First-principles data

Task: estimate the optB88-vdW result for Na3CuAgAuC6 (Cm, No. 8).
Answer: electron effective mass m* 0.33 m0

Q: What does r²SCAN give for Cu2As (Fm-3m, No. 225)?
A: The min. optical phonon freq. at Γ (imag. as negative) is 128.6 cm-1, the dimensionless electron–phonon coupling λel-ph is 0.446 and the electron mean free path at 300 K is 8.341 nm.

Task: estimate the GGA-PBEsol result for SrNi2Si2 (I4/mmm, No. 139).
Answer: density of states within about 0.4 eV of the Fermi energy 0.621 states/eV per atom

Task: estimate the HSE result for Pt3ZnGa2 (P4/mmm, No. 123).
Answer: cell volume per atom 14.6 A^3/atom

Q: What does HSE give for CaSnP2O8 (C2/m, No. 12) (remark: without LO-TO splitting)?
A: The highest Γ-point phonon frequency is 1239 cm-1.

Q: What does PET-OMAD-S (machine-learned potential) give for Hf2Sn2SeS (P4mm, No. 99)?
A: The cell volume per atom is 20.4 A^3/atom.

Task: estimate the HSE result for Sr2Ir2AlSi (P4mm, No. 99) (under biaxial strain of -4.5% in the (001) plane, other dimensions fixed).
Answer: calculated band gap 0.00 eV

Task: estimate the r²SCAN result for YRuCu (Imma, No. 74) (biaxially strained by -2% in the (001) plane).
Answer: min. optical phonon freq. at Γ (imag. as negative) 117.5 cm-1

Task: estimate the vdW-DF2 result for HfMn3CuZn (R3m, No. 160).
Answer: density of states within about 0.4 eV of the Fermi energy 1.103 states/eV per atom and HfCu4Zn–HfMn4Zn mixing energy (F-43m endmembers as reference) 58.90 meV per atom

Task: estimate the rigid-ion Morse (force field) result for Sr2Mg3O5 (Immm, No. 71) (+0.8% [001] uniaxial strain).
Answer: min. optical phonon freq. at Γ (imag. as negative) 61.38 cm-1

Q: What does PBEsol+D3(BJ)-ATM+SOC give for rutile tin dioxide (biaxially strained by -0.75% in the (100) plane)?
A: The cell volume per atom is 12.0 A^3/atom.
Experiment gives unstrained SnO2 (P42/mnm) a volume of 11.92 Å³/atom (diffraction).

Task: estimate the GGA-PBEsol result for Al3N2P (P31m, No. 157).
Answer: formation energy per atom -0.94 eV/atom

Q: What does GGA-PBEsol give for BeCu2SiTe4 (I-4, No. 82)?
A: The electron effective mass m* is 0.21 m0.

Q: What does N12 give for RbHgInF6 (P312) (remark: doubtful)?
A: The directionally averaged hole effective mass (harmonic mean) is 8.198 m0.

Q: What does r²SCAN give for Ti2SiN (P63/mmc, No. 194)?
A: The density of states within about 0.2 eV of the Fermi energy is 0.333 states/eV per atom.

Q: What does HSE give for Ga3NPSb (P3m1, No. 156) (shear strain of +0.75% between the [0001] and [11-20] directions)?
A: The calculated band gap is 0.00 eV.

Task: estimate the GGA-PBEsol result for antiperovskite Co3PdN.
Answer: magnetization M 0.99 Bohr magnetons per atom

Task: estimate the r²SCAN result for MgZn4SSe4 (R3m, No. 160) (at a pressure of 4.5 GPa).
Answer: low-frequency dielectric constant 8.2

Q: What does HSE give for LiVPd2 (P4/mmm, No. 123)?
A: The formation energy per atom is -0.34 eV/atom.

Task: estimate the SevenNet-0 (machine-learned potential) result for A15 V3Ir (+3% [001] uniaxial strain) (remark: without LO-TO splitting).
Answer: highest Γ-point phonon frequency 193 cm-1

Task: estimate the r²SCAN result for NaLiHgF6 (P312).
Answer: formation energy per atom -1.88 eV/atom

Task: estimate the r²SCAN result for trigonal silver fulminate (AgNCO) (R-3).
Answer: cell volume per atom 16.5 A^3/atom
When AgNCO (R-3) is measured, the volume is 16.27 Å³/atom (diffraction).

Q: What does GGA-PBEsol give for 4H-germanium (under biaxial strain of +3.6% in the (11-20) plane, other dimensions fixed)?
A: The E(ε) − E(0) is 29.18 meV per atom and the average of the two in-plane principal stresses (tension taken as positive) is 5.230 GPa.

Q: What does LDA give for Zn2ZrO4 (Fd-3m)?
A: The cell volume per atom is 11.1 A^3/atom.